Task: estimate the PBEsol result for LiHfRhSn (F-43m, no. 216).
Answer: calculated band gap 1.38 eV

Q: What does CAM-B3LYP give for Ca4Sc6O13 (I-43m)?
A: The calculated band gap is 8.23 eV.

Q: What does HSE06 give for Mo2TiSe6 (C2/m, no. 12) (in the unit cell of Zr2TiSe6)?
A: The density of states N(E) averaged over approximately EF ± 0.2 eV is 0.261 states/eV per atom.

Q: What does HSE06 give for Ti2Pt3 (C2/m, no. 12)?
A: The formation enthalpy is -1.04 eV/atom.

Task: estimate the r2SCAN result for Ga2SiSe (I-42d, no. 122) ((100)-plane biaxial strain: +0.5%) (remark: without LO-TO splitting).
Answer: highest Γ-point phonon frequency 410 cm^-1

Q: What does PET-OMat-S (machine-learned potential) give for NbPt2 (I4/mmm, no. 139)?
A: The arithmetic mean of the Voigt and Reuss shear moduli is 67.25 GPa, the E_Hill is 183.6 GPa, the second-order elastic constant C11 is 266.4 GPa, the second-order elastic constant C12 is 239.9 GPa, the second-order elastic constant C13 is 153.8 GPa and the second-order elastic constant C33 is 414.2 GPa.

Task: estimate the r2SCAN result for Pb4SSe2Te (P4/mmm).
Answer: length of lattice vector a 4.414 Å, lattice parameter c 12.41 Å, theoretical density 7.872 g/cm^3 and average distance from each atom to its closest neighbor 3.032 Å

Task: estimate the PBEsol result for NbHfCN (R3m, no. 160).
Answer: lowest zone-center optical phonon frequency (negative if imaginary) 139.3 cm^-1

Task: estimate the r2SCAN result for Hf2IrPd (I4/mmm, no. 139).
Answer: atomic volume 17.7 Å3/atom

Task: estimate the PBEsol result for ordered Cs0.5Rb1.5Te (P-4m2, no. 115).
Answer: electron effective mass 0.30 m0

Task: estimate the LDA result for Rb2Na4Ag2SO3 (Pm).
Answer: electron effective mass 0.68 m0

Task: estimate the HSE06 result for Ca2MnN2 (C2/m, no. 12).
Answer: calculated minimum vertical band gap 0.774 eV and largest atomic spin magnetic moment 2.748 μB

Q: What does PBEsol give for Nb5Fe (P4/mmm, no. 123)?
A: The density of states N(E) averaged over approximately EF ± 0.4 eV is 0.989 states/eV per atom, the electron spin polarization in an energy window around EF is 6.57 % and the largest atomic spin magnetic moment is 0.992 μB.

Q: What does PBEsol give for MgRhCuGa (F-43m, no. 216) (in the unit cell of MgRhPdGa)?
A: The calculated band gap is 0.00 eV.

Task: estimate the LDA result for NiBiSe (Pmn21).
Answer: atomic volume 19.7 Å3/atom

As measured, SiS2 (I-42d) at ambient pressure has a volume of 21.34 Å³/atom (diffraction).
Q: What does HSE06+D3 give for HP1-silicon(IV) sulfide (4 GPa)?
A: The atomic volume is 20.1 Å3/atom.

Task: estimate the r2SCAN+D3(BJ) result for GaPOSe3 (P1).
Answer: average high-frequency dielectric constant 5.285 and orientationally averaged refractive index in the long-wavelength limit 2.299

Experimentally, unstrained GdTaO4 (C2/c) has a saturation moment per atom of 1.147 μB (powder, saturating magnetisation at 2 K and 9 T).
Q: What does PBEsol+SOC give for GdTaO4 (gadolinium orthotantalate) (P2/c, no. 13) ((001)-plane biaxial strain: +1%)?
A: The net spin moment is 1.16 μB per atom.

Q: What does PBEsol give for Sc3IrGa2AlGe2 (Amm2, no. 38)?
A: The atomic volume is 17.0 Å3/atom.

Task: estimate the SOGGA11 result for zinc-blende beryllium selenide (20 GPa).
Answer: static dielectric constant κ 7.6

Q: What does r2SCAN give for ordered Mg0.5Zn0.5Ga3 (P4/mmm, no. 123)?
A: The atomic volume is 17.4 Å3/atom.

Q: What does PBEsol give for Ga3PSb2 (I-4m2, no. 119) (1 GPa) (remark: without LO-TO splitting)?
A: The highest Γ-point phonon frequency is 322 cm^-1.

Task: estimate the LDA result for TiRh2In (Fm-3m).
Answer: atomic volume 14.9 Å3/atom

Task: estimate the OFR2 result for CoCu3 (R-3m, no. 166) (remark: doubtful: it includes the strain energy of another functional's geometry).
Answer: formation enthalpy 0.07 eV/atom

Task: estimate the HSE06 result for AlNbPt2 (P4/mmm, no. 123).
Answer: lowest zone-center optical phonon frequency (negative if imaginary) 85.54 cm^-1

Task: estimate the PBEsol result for TlZnF3 (Pm-3m, no. 221).
Answer: static dielectric constant κ 22.1

Q: What does AM05 give for MgGa2SiSb4 (I-42m)?
A: The formation enthalpy is -0.06 eV/atom.

Task: estimate the r2SCAN+rVV10 result for SnAs4Se7 (P-3m1, no. 164).
Answer: hole effective mass mh* harmonically averaged over directions 0.313 m0

Task: estimate the PBEsol result for Y2LuRu2In (I4/mmm, no. 139).
Answer: atomic volume 20.8 Å3/atom

Q: What does r2SCAN give for AgAlSiS4 (I-4, no. 82) (+1% (001) biaxial strain, out-of-plane dimension fixed)?
A: The static dielectric constant κ is 7.4.

Q: What does PBEsol give for LaZnGe (Imma)?
A: The electrical resistivity at 300 K is 60.2 μΩ·cm.

Q: What does HSE03+SOC give for Ba4PC (P2/m, no. 10)?
A: The density of states N(E) averaged over approximately EF ± 0.2 eV is 0.559 states/eV per atom.